DFT results

According to DFT (PBE), barium titanium lead oxide (Ba$_{2}$TiPbO$_{6}$) (space group No. 123) (at 10 GPa) (remark: doubtful) has a computed minimum direct energy gap of 0.857 eV.
According to SevenNet-l3i5 (machine-learned potential), Mn$_{4}$Fe$_{4}$CO (space group No. 47) (remark: doubtful: it relaxed to a cell whose proportions differ from the given one's by over 8%) has a minimum optical phonon frequency ω$_{min}$ at the Γ point (imaginary modes negative) of -613.1 cm^-1.
At the PET-MAD-S 1.6+D3(BJ) (machine-learned potential) level, HfSi$_{4}$C$_{5}$ (space group No. 119) shows a V/N of 11.2 Å³ per atom.
According to DFT (PBEsol), barium titanium tin oxide (Ba$_{2}$TiSnO$_{6}$) (space group No. 38) (+1.6% axial strain in the [001] direction) (remark: doubtful) has a m$_{h}$* (harmonic average over directions) of 1.093 mₑ.
At the PET-OMAD-S (machine-learned potential) level, RhPt (space group R-3m) (+1.2% shear strain between [1-100] and [11-20]) shows a ΔE vs. the undeformed cell of 0.789 meV/atom and a τ$_{shear}$ of 1.485 GPa.
According to revPBE, a two-dimensional structure of vanadium zirconium selenide (VZrSe$_{4}$) (+3.6% in-plane biaxial strain) has a magnetic moment of 0.18 μ_B/atom.
According to PET-MAD-S 1.6 (machine-learned potential), Al2AsSb (space group R3m) has a formation energy per atom of -0.40 eV/atom.
According to DFT (PBEsol), cadmium mercury sulfide (Cd$_{5}$HgS$_{6}$) (space group No. 8) (under biaxial strain of +0.5% in the (001) plane) has a computed bandgap of 0.65 eV.
According to DFT (PBE), copper lead oxide (Cu$_{2}$PbO$_{2}$) (space group No. 15) (under biaxial strain of -0.75% in the (001) plane) has a computed minimum direct energy gap of 0.845 eV. Experiment gives unstrained Cu2PbO2 (C2/c) a band gap of 1.7 eV (powder, optical measurement).
According to PET-OMat-S (machine-learned potential), AlBP$_{2}$ (space group No. 115) has a minimum optical phonon frequency ω$_{min}$ at the Γ point (imaginary modes negative) of 202.8 cm^-1.
According to HSE06@PBE, HgZn3S4 (space group P-4m2) (+1.2% biaxial strain in the (001) plane) has a computed minimum direct energy gap of 2.266 eV.
At the DFT (PBEsol) level, cesium sodium indium fluoride (Cs$_{2}$NaInF$_{6}$) (space group No. 225) shows a V/N of 17.5 Å³ per atom. In experiments on Cs2NaInF6 (Fm-3m), the volume is 17.65 Å³/atom (diffraction).